At the TM level, wurtzite-stannite Cu₂MgSiSe₄ shows a calculated band gap of 1.1 eV.
At the PBEsol level, AsSAt (P21/m) (remark: doubtful) shows a mean electronic relative permittivity of 13.84 and a long-wavelength refractive index (mean over directions) of 3.720.
At the rVV10 level, stibnite Sb₂S₃ shows a volume of 25 Å³/atom. Experimentally, Sb2S3 (Pnma) has a volume of 24.41 Å³/atom (diffraction).
According to r2SCAN, ZnAl₂SnSb₄ (zinc aluminum tin antimonide) (I4̄2m) has a volume of 30 Å³/atom.
At the Hartree-Fock+SOC level, Ge₃N₂O₃ (Cmcm) (remark: doubtful: it relaxed to a cell whose proportions differ from the given one's by over 8%; without LO-TO splitting) shows a top optical phonon of 1124 cm-1.
According to HSE06, GaTi₃C₂ MAX phase has a volume of 12 Å³/atom.
According to MACE-MPA-0+D3(BJ) (machine-learned potential), InB2AlN4 (I-4) has a bulk modulus of 216 GPa.
At the PBEsol level, ordered Hf₁.₅Ti₀.₅CN (Pmm2) (constrained to the Hf₃ZrC₂N₂ lattice) shows a density of states within about 0.2 eV of the Fermi level of 0.237 states/eV per atom.
At the vdW-DF-C09 level, MgBaPF (P4/nmm) shows a calculated smallest direct gap of 1.818 eV.
According to r2SCAN+SOC, AlGa₂BN₄ (P3m1) has a volume of 10 Å³/atom.
According to r2SCAN, ordered Ba₂.₅Ca₀.₅GaO (I4/mmm) has a volume of 30 Å³/atom.
At the r2SCAN level, Ga4AlSb5 (Imm2) shows a calculated smallest direct gap of 0.670 eV. Experiment gives Al0.2Ga0.8Sb (alloy, F-43m) a band gap of 0.94 eV (300 K, cast ingot, p-type 8.6e17 to 2.8e18 cm-3, optical).
According to PBEsol+SOC, Co₅Al₄Ge (cobalt aluminum germanide) (P4/mmm) has a density of states within about 0.2 eV of the Fermi level of 0.545 states/eV per atom, a largest spin moment on one atom of 0.532 μB and a largest orbital moment on one atom, in size of 0.019 μB.
According to PBEsol, W₃Ag intermetallic (Cmmm) (remark: without LO-TO splitting) has a top optical phonon of 210 cm-1.
At the HSE06 level, MgPd₅ intermetallic (Cmmm) (external pressure of 3 GPa) (remark: without LO-TO splitting) shows a top optical phonon of 263 cm-1.
According to rev-vdW-DF2, ordered Cd₀.₈Zn₀.₂Se (I4̄m2) has a hole mass (harmonic mean over directions) of 0.126 m_e.
According to r2SCAN, chalcopyrite ZnSiAs₂ (external pressure of 1.5 GPa) has a change in volume of -1.847 %.
According to r2SCAN, M'-LuTaO4 (P2/c) (+2.4% biaxial strain in the (100) plane) has a calculated smallest direct gap of 4.878 eV.
According to MS2, Ti₃GaC (titanium gallium carbide) (Pm3̄m) has a density of states within about 0.4 eV of the Fermi level of 0.633 states/eV per atom.
According to MACE-MPA-0 (machine-learned potential), NaDyS₂ (sodium dysprosium sulfide) (R3̄m) (remark: without LO-TO splitting) has a top optical phonon of 262 cm-1.
According to HSE06, NaCuHgSnSe4 (I-4) (+1.2% biaxial strain in the (110) plane) has a volume of 28 Å³/atom.
At the r2SCAN level, TaPtAl (Imma) shows an energy of formation of -0.7 eV/atom.
According to N12, PtNiSi (P3m1) has a density of states within about 0.2 eV of the Fermi level of 0.414 states/eV per atom.
According to PBEsol, TaNb₂V₂ intermetallic (Cmcm) has a mean distance from Nb to its 8 nearest neighbours of 2.746 Å.
According to PBEsol, MgRhZn intermetallic (Amm2) has an energy of formation of -0.4 eV/atom.
At the HSE06+D3(BJ) level, InAlSe₃ (indium aluminum selenide) (C2/m) (external pressure of 6 GPa) shows a volume of 22 Å³/atom.
According to r2SCAN, BaMg2Cu2 (I4/mmm) has a density of states within about 0.2 eV of the Fermi level of 0.543 states/eV per atom.
At the PBEsol level, Sc₄Co intermetallic (I4/m) shows a lowest optical phonon at the zone centre (negative if imaginary) of 85.29 cm⁻¹.
At the PET-OMAD-S (machine-learned potential) level, LaPdGaAl (R3m) shows a shear modulus (Hill average) of 29.53 GPa, a Young's modulus (Hill average) of 79.07 GPa, an elastic constant C11 of 145.7 GPa, an elastic constant C12 of 75.19 GPa, an elastic constant C13 of 51.41 GPa and an elastic constant C33 of 105.8 GPa.
At the vdW-DF3-opt1 level, Ti₂Se (titanium selenide) (P6₃/mmc) (constrained to the Zr₂Se lattice) shows a density of states within about 0.2 eV of the Fermi level of 0.940 states/eV per atom.
At the LDA level, PdSnIn₂ intermetallic (Cmmm) (remark: doubtful: it relaxed to a cell whose proportions differ from the given one's by over 8%) shows a density of states within about 0.2 eV of the Fermi level of 0.514 states/eV per atom and a mean Fermi velocity of 8.042 10⁵ m/s.
According to HISS+SOC, ordered In₀.₇₅Ga₀.₂₅As₀.₅Sb₀.₅ (Cm) has a calculated band gap of 0.2 eV.